Simulation summary

Within PBE, β-GeS2 (remark: it relaxed far from the starting structure) is found to have a formation energy from the elements of -0.34 eV atom⁻¹. When it is measured, the formation enthalpy is -125 kJ/mol, or -0.431 eV per atom (at 298 K, by fluorine bomb calorimetry).
Within LAK, lacunar spinel GaNb4S8 is found to have a formation energy from the elements of -1.23 eV atom⁻¹.
Within PBEsol, InPS4 in I-4, #82 is found to have a formation energy from the elements of -0.38 eV atom⁻¹.
Within PBEsol, AlB2-type YB2 is found to have a formation energy from the elements of -0.63 eV atom⁻¹.
perovskite RbMnF3 in Pm-3m, #221 was studied in r2SCAN+D3, where its formation energy from the elements equals -3.03 eV atom⁻¹.
Ba2GaSe4 in P21/c, #14 was studied in MS2, where its formation energy from the elements equals -1.56 eV atom⁻¹.
CsBi4Te6 in C2/m was studied in LDA, where its formation energy from the elements equals -0.36 eV atom⁻¹.
Within r²SCAN, Nb2SnC MAX phase is found to have a formation energy from the elements of -0.48 eV atom⁻¹.
Within vdW-DF2, scheelite-type BaWO4 in I41/a, #88 is found to have a formation energy from the elements of -3.06 eV atom⁻¹. Measurements on BaWO4 (I41/a) find a formation enthalpy of -1634 kJ/mol, or -2.823 eV/atom (tetragonal).
Within BEEF-vdW, demicheleite-(I) (BiSI) in Pnma, #62 is found to have a formation energy from the elements of -0.43 eV atom⁻¹. Measurements on it find a formation enthalpy of -120 kJ/mol, or -0.42 eV per atom (at 298 K, by electromotive force measurements).
Within r2SCAN+rVV10, corrected for spin-orbit coupling, Ba6BiB3S12 in P21/c, #14 is found to have a formation energy from the elements of -1.66 eV atom⁻¹.
LiFePO4 in Pnma, #62 was studied in r2SCAN+U, where its formation energy from the elements equals -2.36 eV atom⁻¹. As measured, it has a formation enthalpy of -1616 kJ/mol, or -2.393 eV/atom (triphylite, 298 K).
Na2In2SiS6 in Cc, #9 was studied in revTPSS, where its formation energy from the elements equals -0.89 eV atom⁻¹.
SnNb2O6 in C2/c, #15 was studied in BLYP, where its formation energy from the elements equals -2.51 eV atom⁻¹.
Within RPBE, wurtzite-derived Zn2PN3 is found to have a formation energy from the elements of -0.20 eV atom⁻¹.
Within AM05, D024 TiNi3 is found to have a formation energy from the elements of -0.51 eV atom⁻¹. Experiment gives it a formation enthalpy of -168.8 kJ/mol (298 K, direct synthesis calorimetry).
Ba2ZrS4 in I4/mmm, #139 was studied in PBE0, where its formation energy from the elements equals -2.15 eV atom⁻¹.
Within B3LYP, Pb2NbO2(SeO3)2Cl in P21 (remark: it relaxed far from the starting structure) is found to have a formation energy from the elements of -1.54 eV atom⁻¹.
Within RPA, Cr2N in P-31m, #162 (on the r2SCAN structure) is found to have a formation energy from the elements of -0.37 eV atom⁻¹. Measurements on it find a formation enthalpy of -30.8 kcal/mol, or -0.445 eV/atom (298.15 K, combustion calorimetry).
spinel MnFe2O4 was studied in BLYP, where its formation energy from the elements equals -1.47 eV atom⁻¹. As measured, MnFe2O4 (Fd-3m) has a formation enthalpy of -292.8 kcal/mol (spinel, 298 K, galvanic cell EMF).
Within rev-vdW-DF2, CuAl2-type FeGe2 is found to have a formation energy from the elements of -0.07 eV atom⁻¹.
Within r2SCANh, AlB2-type ScB2 in P6/mmm, #191 is found to have a formation energy from the elements of -0.91 eV atom⁻¹. In the lab, it shows a formation enthalpy of -63.3 kcal/mol, or -0.915 eV/atom (298 K).
Within revPBE+D3, hardystonite (Ca2ZnSi2O7) is found to have a formation energy from the elements of -2.73 eV atom⁻¹.
Within revTPSS, delafossite CuFeO2 in R-3m is found to have a formation energy from the elements of -0.85 eV atom⁻¹. Measurements on it find a formation enthalpy of -127.3 kcal/mol (single crystal, 298 K).
monoclinic MoO2 in P21/c, #14 was studied in r²SCAN, where its formation energy from the elements equals -2.12 eV atom⁻¹. Experimentally, it has a formation enthalpy of -139.5 kcal/mol, or -2.016 eV/atom (298 K).
Within B3LYP, ThOSe in P4/nmm, #129 is found to have a formation energy from the elements of -3.21 eV atom⁻¹.
A15 Mo3Al in Pm-3n, #223 was studied in vdW-DF-cx, where its formation energy from the elements equals -0.23 eV atom⁻¹.
rock-salt YN in Fm-3m was studied in MACE-MPA-0 (a learned potential that was trained on PBE), at its own relaxed structure and not DFT's, where its formation energy from the elements equals -1.69 eV atom⁻¹. Experimentally, it has a formation enthalpy of -71.5 kcal/mol (fcc, 298 K).
akimotoite (MgSiO3) in R-3, #148 was studied in BLYP, where its formation energy from the elements equals -2.74 eV atom⁻¹. When it is measured, the formation enthalpy is -1486.6 kJ/mol (ilmenite, 298 K).
Within revPBE, Ni2Mo3O8 in P63mc, #186 is found to have a formation energy from the elements of -1.39 eV atom⁻¹.
Within r²SCAN, Cu2CdSiS4 in Pmn21, #31 is found to have a formation energy from the elements of -0.65 eV atom⁻¹.
monoclinic CdSiO3 was studied in vdW-DF3-opt2, where its formation energy from the elements equals -2.26 eV atom⁻¹. In experiments on it, the formation enthalpy is -1189 kJ/mol (monoclinic, 298 K).